First-principles data

crystal	space group	system	functional	remark	result	experimental value
LiNbO3	-	slab cut parallel to the (0001) plane, about 9 Å thick, with potassium in place of the outermost lithium	DFT (PBE)	-	calculated smallest valence-to-conduction band gap at the same k-point 2.936 eV	-
W2MoS5Se	Cm, monoclinic	2D sheet, 2-layer stack	PBE+D3(BJ)	-	calculated energy band gap 1.3 eV	-
Ca2GeSn3O6	Cm, monoclinic	-	DFT (PBEsol)	doubtful	electron effective mass m* 0.76 m₀	-
Fe3PtNi8	Pmmm, orthorhombic	-	EAM (force field)	-	Hill-averaged shear modulus GH 65.44 GPa; modulus of elasticity (Hill average) 173.9 GPa; Poisson's ratio νH in the Hill approximation 0.329	-
Ba2LaNbO6	C2/m, monoclinic	(010) facet, film thickness 6.1 Å	DFT (PBE)	-	electron affinity χ 2.3 eV	-
layered LiCoO2	R-3m, rhombohedral	(11-20) facet, film thickness 5.6 Å	DFT (PBEsol)	-	γ_surf 2.3 J/m^2	-
SiGe5N8	Cc, monoclinic	neutral vacant N site (site 2 of 8), 28-atom host supercell	DFT-LDA	doubtful	net μ_spin per cell 0.500 Bohr magnetons; largest on-site spin moment 0.179 Bohr magnetons	-
half-Heusler LiCdAs	F-43m, cubic	(110) facet, film thickness 11.2 Å	DFT (PBE)	-	ionization energy 4.2 eV	-
ReSTe	R3m, rhombohedral	2D sheet, 2-layer stack	LDA (VWN)	-	average DOS within approximately ±0.2 eV of the Fermi level 0.796 states/eV per atom	-
Pt2AuAg	C2/m, monoclinic	-	WC	doubtful: it includes the strain energy of another functional's geometry	enthalpy of formation 0.0 eV per atom	-
WSiO4	I41md	(110) surface, 8.7 Å film	r2SCAN meta-GGA	-	γ_surf 0.6 J/m^2	-
WMo	Cmmm, orthorhombic	(010) facet, film thickness 6.7 Å	vdW-DF	-	calculated energy band gap 0.0 eV	-
Ga8Se5S3	-	2D sheet	DFT (PBEsol)	-	calculated largest gap near EF 2.207 eV; calculated E_LUMO − E_HOMO 2.207 eV	-
MnP-type RhGe	-	-	PET-OMat-S (machine-learned potential)	-	atomic volume 16 Å^3/atom	volume 15.01 Å³/atom (diffraction)
MnFe2	P-3m1, trigonal	(0001) facet, film thickness 4.8 Å	MEAM (force field)	-	γ_surf 2.0 J/m^2	-
YScInN3	I4mm, tetragonal	(110) facet, film thickness 7.0 Å	DFT-LDA	-	electron affinity χ 3.2 eV	-
SiHfO4	P4/nbm, tetragonal	(100) facet, film thickness 5.0 Å	DFT (PBEsol)	-	electron affinity χ 3.0 eV	-
Pb3Ti2SnO9	P4mm	neutral Sn-on-Pb antisite (8-fold site), 30-atom cell, from the pure elements	LAK	doubtful: it includes the strain energy of another functional's geometry	formation energy 0.7 eV	-
CuZn	R-3m, rhombohedral	-	DFT (PBEsol)	-	average DOS within approximately ±0.2 eV of the Fermi level 0.273 states/eV per atom; average band velocity magnitude at EF 11.47 10⁵ m/s	-
TiTaW2Mo4	R-3m, rhombohedral	Mn substituting for Ti, 1 of 4 replaced	r2SCAN meta-GGA	doubtful: a missing or small moment may come from starting with too little spin, or none	average DOS within approximately ±0.4 eV of the Fermi level 0.543 states/eV per atom	-
FeCo2Ni5	Pm, monoclinic	-	vdW-DF-cx	-	average DOS within approximately ±0.4 eV of the Fermi level 1.155 states/eV per atom; degree of spin polarisation around EF -56.24 %; largest on-site spin moment 2.609 Bohr magnetons	-
CuIn2PS2	I-4m2, tetragonal	(100) facet, film thickness 8.0 Å	DFT (PBE)	doubtful: it includes the strain energy of another functional's geometry	γ_surf 0.5 J/m^2	-
SiSSe	P3m1, trigonal	-	r2SCAN+D3(BJ)	-	electron effective mass m* 0.35 m₀	-
ZrO2	P4_2/nmc, tetragonal	P substituting for O, 1 of 16 replaced	DFT (PBEsol)	-	substitutional energy 8.4 eV	-
m-HfO2	-	neutral vacant O site (4-fold site), 24-atom host supercell	r2SCAN meta-GGA	-	calculated largest gap near EF 2.322 eV; calculated E_LUMO − E_HOMO 1.721 eV	undoped HfO2 (monoclinic, P21/c): band gap 5.8 eV
Ta2W2Mo	Fmm2, orthorhombic	-	PET-MAD-S 1.6 (machine-learned potential)	-	enthalpy of formation 0.0 eV per atom	-
MgInAl2Si2	Pmn21	-	BLYP	-	average DOS within approximately ±0.4 eV of the Fermi level 0.328 states/eV per atom	-
Ti2CN	R-3m, rhombohedral	(11-20) facet, film thickness 7.5 Å	DFT-LDA	-	average DOS within approximately ±0.2 eV of the Fermi level 0.335 states/eV per atom	-
PdPtF6	R-3, rhombohedral	(11-20) facet, film thickness 13.2 Å	DFT (PBEsol)	doubtful: it includes the strain energy of another functional's geometry	γ_surf 0.5 J/m^2	-
SnGe3SSe3	R3m	-	rev-vdW-DF2	-	atomic volume 23 Å^3/atom	-
PtBiTe	P213	(001) surface, 13.5 Å film	optB88-vdW	-	electron work function 4.4 eV	-
CoNi2Si6	P-3m1, trigonal	-	PET-OMat-S (machine-learned potential)	-	atomic volume 13 Å^3/atom	-